First-principles data

Formula; Space group; Case; Method; Lattice thermal conductivity along the most conductive direction at 300 K from the Boltzmann transport equation with HSE06 [W m⁻¹ K⁻¹]; Orientation-averaged phonon thermal conductivity at 300 K excluding phonon-isotope scattering (BTE with the HSE06 hybrid functional) [W m⁻¹ K⁻¹]; Relative contribution of four-phonon processes to the scattering of heat-carrying modes at 300 K, from the Boltzmann transport equation with HSE06 [%]; Mean free path above which phonons carry half of the heat at 300 K (Boltzmann transport, HSE06) [nm]; a-axis lattice thermal conductivity at 300 K (BTE, HSE06) [W m⁻¹ K⁻¹]; HSE06-BTE κl ∥ b at 300 K [W m⁻¹ K⁻¹]; measured
ordered Cd0.5Zn0.5Te; P-4m2, #115; temperature: 300; HSE06; 6.77; 6.62; 20.0; 109.1; 6.77; 6.77; Cd0.5Zn0.5Te (alloy, F-43m): thermal conductivity 2.473 W/(m K) (295 K, photopyroelectric diffusivity and effusivity)